rVV10 gives AlBr3 (space group P2_1/c, #14) an average volume per atom of 32.0 Å^3/atom. Experimentally, it has a volume of 34.16 Å³/atom (293 K, diffraction). PBEsol-1/2 gives α-Al2O3 (on the r2SCAN structure) a calculated electronic band gap of 8.62 eV. Experiment gives Al2O3 (R-3c) a band gap of 8.8 eV. r2SCANh predicts that alpha-MoO3 (on the r2SCAN+rVV10 structure) has a calculated direct band gap of 4.00 eV. As measured, MoO3 (orthorhombic alpha-MoO3, Pnma) has a smallest direct gap of 3.2 eV (nanostructure, diffuse reflectance spectroscopy). B3LYP predicts that β-SiC has a G (polycrystalline average) of 204 GPa, an effective isotropic Young modulus Y of 467 GPa, a ν (polycrystalline) of 0.144, a C11 of 411 GPa, a C12 of 122 GPa and a C13 of 122 GPa. Experimentally, it has a shear modulus of 191 GPa (β), a Young's modulus of 450 GPa (polycrystal, CVD, average of commercial grades), a Poisson's ratio of 0.17 (3C, 298 K, isotropic aggregate average from single-crystal elastic constants), a C11 of 395 GPa and a C12 of 142 GPa (cubic). BEEF-vdW gives vysotskite (PdS) (space group P4_2/m, #84) a lattice parameter a of 6.572 Å and a cell length c of 6.713 Å. As measured, it has a = 6.429, c = 6.608 Å (PdS type, tP16). SCAN predicts that AlB2-type VB2 has an E_f of -0.74 eV/atom. In experiments on it, the formation enthalpy is -203.67 kJ/mol (298 K). r2SCAN+D3 predicts that calcite-type VBO3 (space group R-3c) has a lattice parameter a of 4.611 Å and a cell length c of 14.454 Å. Experiment gives it a = 4.573, c = 14.32 Å (diffraction). AFQMC predicts that zinc-blende GaSb (space group F-43m) (on the r2SCAN+rVV10 structure) (remark: in a supercell of 8 atoms, carried to the infinite crystal by the RPA) has an average volume per atom of 28.0 Å^3/atom. HSE06 predicts that YGa2 (space group P6/mmm, #191) has an average volume per atom of 21.0 Å^3/atom. When it is measured, the volume is 21.10 Å³/atom (diffraction). HSEsol predicts that corundum-type V2O3 has a calculated electronic band gap of 1.82 eV. In the lab, V2O3 (monoclinic, antiferromagnetic insulator, C2/c) shows a band gap of 0.75 eV (single crystal, optical conductivity). r2SCAN gives Ba2Cu3O4Cl2 (space group I4/mmm, #139) a speed of sound for longitudinal waves of 4.44 km/s, a vT of 2.38 km/s and a Debye temp. of 273 K. r2SCAN-L predicts that cubic ZnSe (remark: without LO-TO splitting) has a highest Γ-point phonon frequency of 200 cm-1. Experiment gives ZnSe (F-43m) a highest zone-centre phonon of 205 cm⁻¹ (zinc blende, powder, 300 K, Raman scattering). QSGW gives natrotantite (Na2Ta4O11) (on the r2SCAN structure) a calculated electronic band gap of 6.54 eV. When it is measured, the band gap is 4.1 eV (powder, UV-vis diffuse reflectance). PBE predicts that Ca2Ta2O7 (space group C2, #5) (remark: of the electrons alone, at long wavelengths) has a RI of 2.15 and a n_max − n_min of 0.0152. r2SCAN+D4 predicts that L12 CrPt3 (space group Pm-3m, #221) has a Cr spin magnetic moment ms of 3.12 μ_B and a Pt spin magnetic moment ms of 0.05 μ_B. As measured, CrPt3 (Pm-3m) has an ordered moment of 2.88 μB (for Cr, polarized neutron diffraction) and an ordered moment of 0.27 μB (Cu3Au (L1_2) type, for Pt, 298 K, antiparallel to Cr moment, neutron diffraction). revPBE predicts that NaClO3 (space group P213) (remark: of the electrons alone, at long wavelengths) has a RI of 1.48 and a n_max − n_min of 0.000. In experiments on it, the refractive index is 1.512 (at 694.3 nm). rVV10 predicts that α-BiB3O6 has an average volume per atom of 11.4 Å^3/atom. Experimentally, it has a volume of 11.13 Å³/atom (diffraction). LC-ωPBE predicts that La2Ti2O7 (space group P2_1, #4) (on the r2SCAN structure) has a calculated electronic band gap of 9.88 eV. In the lab, it shows a band gap of 3.8 eV (monoclinic perovskite). SCAN predicts that Pb2O3 (space group P2_1/c, #14) has a calculated direct band gap of 1.46 eV. BEEF-vdW predicts that delafossite CuInO2 (space group R-3m) has a calculated direct band gap of 0.65 eV. revPBE+D3 gives B33 HfPt (space group Cmcm) an average volume per atom of 18.2 Å^3/atom. When HfPt (Pm-3m) is measured, the volume is 16.85 Å³/atom (diffraction). vdW-DF2 gives cattierite (CoS2) an average volume per atom of 15.8 Å^3/atom. In experiments on it, the volume is 14.16 Å³/atom (295 K, diffraction). revPBE gives CsGdHgSe3 (space group Cmcm, #63) an average volume per atom of 35.1 Å^3/atom. Experimentally, CsGdHgSe3 (Cmcm) has a volume of 30.58 Å³/atom (153 K, diffraction). rev-vdW-DF2 gives TiOBr (space group Pmmn) a calculated electronic band gap of 0.00 eV. When it is measured, the band gap is 2.0 eV (single crystal, transmittance edge).